compound; symmetry; system; experiment; theory; result
alpha-cesium lead bromide; -; -; "a = 5.874 Å (cubic perovskite); CsPbBr3 (orthorhombic, Pnma): density = 4.86 g/cm³"; PBEsol; "lattice constant a 5.866 Å; density 4.770 g/cm³; mean distance to the nearest neighbour 3.176 Å; shortest distance from Br to its first shell of neighbours 2.933 Å; longest distance from Br to its first shell of neighbours 2.933 Å"
trigonal cesium antimony chloride; P321, #150; under 8 GPa; Cs3Sb2Cl9 (P321) at ambient pressure: a = 7.633, c = 9.345 Å (diffraction); PBEsol; "lattice constant a 6.842 Å; lattice constant c 8.564 Å; density 4.597 g/cm³; mean distance to the nearest neighbour 2.703 Å; shortest distance from Cl to its first shell of neighbours 2.460 Å; longest distance from Cl to its first shell of neighbours 2.627 Å"
CsLaTi2S6; P-6m2, #187; -; -; PBEsol; "lattice constant a 6.563 Å; lattice constant c 5.660 Å; density 4.403 g/cm³; mean distance to the nearest neighbour 2.577 Å; shortest distance from S to its first shell of neighbours 2.393 Å; longest distance from S to its first shell of neighbours 2.415 Å"
MgGeN2 (magnesium germanium nitride); P3m1, #156; biaxially strained by -1.5% in the (0001) plane; unstrained MgGeN2 (Pna21): density = 4.41 g/cm³ (X-ray density, X-ray powder diffraction); PBEsol; "lattice constant a 3.165 Å; lattice constant c 5.423 Å; density 4.411 g/cm³; mean distance to the nearest neighbour 1.873 Å; longest distance from N to its first shell of neighbours 2.148 Å; strain normal to the (0001) plane 0.743 %"
HfZr4TiN6; Cm, #8; -; -; PBE; "lattice constant a 12.16 Å; lattice constant b 3.153 Å; lattice constant c 7.700 Å; density 8.000 g/cm³; mean distance to the nearest neighbour 2.245 Å; β of the conventional cell 108.3 °"
BaSrZrTiO6; F-43m, #216; -; -; r2SCAN; "lattice constant a 8.122 Å; density 5.703 g/cm³; mean distance to the nearest neighbour 2.163 Å"
Zr2Nb3CN4; Immm; -1% biaxial strain in the (001) plane; -; PBE; "lattice constant a 3.158 Å; lattice constant b 4.435 Å; lattice constant c 16.18 Å; density 7.753 g/cm³; mean distance to the nearest neighbour 2.210 Å; shortest distance from Zr to its first shell of neighbours 2.218 Å"
LaSH; P4/nmm, #129; -; -; PBE; "lattice constant a 4.072 Å; lattice constant c 6.582 Å; density 5.234 g/cm³; mean distance to the nearest neighbour 2.653 Å"
In2PAs; P-4m2, #115; under 1 GPa; -; PBEsol; "lattice constant a 4.204 Å; lattice constant c 5.932 Å; density 5.314 g/cm³; mean distance to the nearest neighbour 2.559 Å; shortest distance from In to its first shell of neighbours 2.545 Å; longest distance from In to its first shell of neighbours 2.601 Å"
LiSrTiH6; F-43m, #216; -; -; PBEsol; "lattice constant a 7.574 Å; density 2.269 g/cm³; mean distance to the nearest neighbour 1.952 Å; shortest distance from Li to its first shell of neighbours 1.937 Å; longest distance from Li to its first shell of neighbours 1.937 Å"
Hf2WVO8; Cmmm; -; -; r2SCAN; "lattice constant a 6.710 Å; lattice constant b 6.764 Å; lattice constant c 6.280 Å; density 8.387 g/cm³; mean distance to the nearest neighbour 1.975 Å"
KNaGeAs2; Ima2, #46; biaxially strained by -1% in the (001) plane; -; PBE; "lattice constant a 6.584 Å; lattice constant b 6.732 Å; lattice constant c 13.04 Å; density 3.270 g/cm³; mean distance to the nearest neighbour 2.786 Å; shortest distance from As to its first shell of neighbours 2.479 Å"